Calculated properties

[r²SCAN] Sr3ZnIrO6 (C2/c): electron effective mass m* = 4.20 m₀
[r2SCAN+rVV10 shifted to the HSE06 gap] C6H5BKN3 (P-1): principal refractive index at 589 nm (axis inclined 27° to c) = 1.56, index of refraction at 589 nm along a principal axis tilted 29° from a = 1.57, n(589 nm) at 18° from the b axis = 1.70
[r2SCAN+rVV10] Y8Ge3AsTe3 (R-3m): occupied As 4s band centre relative to E_F = -11.00 eV, 4p orbital population per As atom (occupied states) = 4.0, occupied As 4p band centre relative to E_F = -2.91 eV, 5s orbital population per Te atom (occupied states) = 1.6, occupied Te 5s band centre relative to E_F = -12.23 eV, 5p orbital population per Te atom (occupied states) = 4.6
[r2SCAN shifted to the HSE06 gap] frankdicksonite (BaF2): lowest photon energy with direct absorption coefficient α_dir ≥ 10 μm⁻¹ = 9.39 eV, α at 589 nm (direct transitions only) = 0.00 per μm, maximum theoretical PV efficiency for a 0.5-micrometer-thick absorber (direct absorption only) = 0.0 %
[GW (G0W0 from r2SCAN)] SiO2 (C2221): theoretical E_g (direct) = 9.58 eV, quasiparticle renormalization factor Z at the VBM = 0.82, quasiparticle weight at the conduction band minimum = 0.89; vs measured: SiO2 (P42/mnm): optical gap 8.75 eV (single crystal, 290 K, optical absorption threshold)
[r2SCAN+rVV10] C30H18N6 (P-1): Bader partial charge averaged over C sites = 0.20 e, Bader partial charge averaged over H sites = 0.08 e, Bader partial charge averaged over N sites = -1.26 e
[r2SCAN+U+rVV10] K3Ti2Br9 (P21) (remark: elastically unstable): single-crystal elastic constant C46 = -0.7 GPa
[r²SCAN] TiNb2Ir (P42/mmc): product of resistivity and electron mean free path along the least favourable axis = 16.2 ×10⁻¹⁶ Ω m²
[r²SCAN] CrZr2Se4 (C2/m): single-crystal elastic constant C11 = 95.7 GPa, single-crystal elastic constant C12 = 27.8 GPa, single-crystal elastic constant C13 = 32.7 GPa, single-crystal elastic constant C22 = 125 GPa, single-crystal elastic constant C23 = 39.2 GPa, single-crystal elastic constant C33 = 106 GPa
[r²SCAN] La8Co3Rh2 (C2/m): electric field gradient V_zz at Rh = 3.40 ×10²¹ V/m², asymmetry parameter η of the Rh EFG tensor = 0.77
[r²SCAN] Ti6CO2N3 (C2/m): minimum titanium–nitrogen bond distance d_min = 2.05 Å, minimum titanium–carbon bond distance d_min = 2.10 Å, minimum titanium–oxygen bond distance d_min = 2.21 Å
[r²SCAN] Zr2Zn3 (Fdd2): average QTAIM atomic volume of Zr = 16.6 Å³, average QTAIM atomic volume of Zn = 18.4 Å³